DFT results

DFT-PBEsol gives tetragonal Cu1 Ni1 (P4/mmm, tetragonal) (at the lattice parameters of IrCu) a density of electronic states g(E) within roughly 0.2 eV on either side of the Fermi level of 1.431 states/eV per atom, a mean magnitude of the group velocity on the Fermi surface of 2.407 10⁵ m/s, a spin polarization around the Fermi energy of -60.21 %, a largest local magnetic moment (spin contribution) of 0.351 μ_B, an unscreened plasma energy averaged over polarisation directions of 5.250 eV and a Drude plasma frequency for light polarized in the basal plane of 5.363 eV.
DFT-r2SCAN predicts that Zr3NbN4 (Cmmm) has a density of electronic states g(E) within roughly 0.2 eV on either side of the Fermi level of 0.380 states/eV per atom.
DFT-PBEsol gives hexagonal Ca1 Cu1 P1 (P63/mmc, hexagonal) (remark: doubtful) a density of electronic states g(E) within roughly 0.2 eV on either side of the Fermi level of 0.107 states/eV per atom.
PW91 gives Mo (Im-3m) (-0.8% biaxial strain in the (001) plane) a density of electronic states g(E) within roughly 0.2 eV on either side of the Fermi level of 0.645 states/eV per atom, a mean magnitude of the group velocity on the Fermi surface of 7.797 10⁵ m/s, an unscreened plasma energy averaged over polarisation directions of 8.692 eV, a Drude plasma frequency for light polarized in the basal plane of 8.695 eV, a c-axis unscreened plasma energy of 8.687 eV and a bulk resistivity × MFP, directional mean of 5.925 10⁻¹⁶ Ω m². In experiments on Mo (Im-3m), the product of resistivity and mean free path is 6.2 10⁻¹⁶ Ω m² (film, 295 K, by Fuchs' model, Fuchs-Sondheimer fit of resistivity against thickness). In experiments on unstrained Mo (Im-3m), the plasma energy is 5.78 eV (from infrared Drude fit, optical), the plasma energy is 7.2 eV (295 K, Drude fit) and the plasma energy is 7.46 eV (Drude fit by eye to infrared optical constants).